First-principles data

Compound & Symmetry & System & Functional & Remark & Result & expt. \\
\hline
AlB2-type tantalum diboride & P6/mmm & (0001) in-plane biaxial strain of +1.5% & DFT-LDA & without LO-TO splitting & top optical phonon 785 cm⁻¹ & - \\
AlGa3B4N4P4 & P-6m2 & (0001) in-plane biaxial strain of +2% & optB88-vdW & doubtful & hole mass (harmonic mean over directions) 0.274 m_e & - \\
WMoSi4 & C2/m & -1% biaxial strain in the (001) plane & GGA-PBEsol & - & density of states within about 0.2 eV of the Fermi level 0.085 states/eV per atom; energy relative to the unstrained cell 4.770 meV/atom; mean in-plane stress, positive in tension -5.546 GPa & - \\
Cu2Co3Ni3 & R-3m & at p = 20 GPa & GGA-PBEsol & - & calculated band gap 0.00 eV & - \\
YSc2In3N6 & Cm & +1.2% biaxial strain in the (001) plane & GGA-PBE & - & longest distance from In to its first shell of neighbours 2.433 Å; strain normal to the (001) plane -1.104 % & - \\
cadmium metastannate (CdSnO3) & R32 & - & HSE06@PBE & - & calculated band gap 2.04 eV & CdSnO3 (Pnma): optical gap 3.0 eV (at an unstated temperature) \\
Ti2AlSe4 & Fd-3m & at p = 9 GPa & GGA-PBEsol & - & density of states within about 0.4 eV of the Fermi level 0.710 states/eV per atom; spin polarisation near the Fermi level 6.15 % & - \\
VHfS4 & C2/m & - & rVV10 & - & mean distance from the Hf site to its 6 nearest neighbours 2.537 Å & - \\
TiV2RuO6 & R3 & - & GGA-PBEsol & - & density of states within about 0.2 eV of the Fermi level 0.482 states/eV per atom; spin polarisation near the Fermi level 72.32 %; largest spin moment on one atom 1.661 μB & - \\
La2PbS4 & I-42d & (110) in-plane biaxial strain of -0.8% & GGA-PBEsol & - & mean electron mass 0.47 electron masses & - \\
HfTi4C2N3 & R3m & +1% (0001) biaxial strain, out-of-plane dimension fixed & GGA-PBEsol & - & density of states within about 0.2 eV of the Fermi level 0.290 states/eV per atom; energy relative to the unstrained cell 4.028 meV/atom; mean in-plane stress, positive in tension 6.518 GPa & - \\
Cd2BiTaO6 & R-3 & (0001) in-plane biaxial strain of -1% & LAK & - & mean electron mass 0.48 electron masses & - \\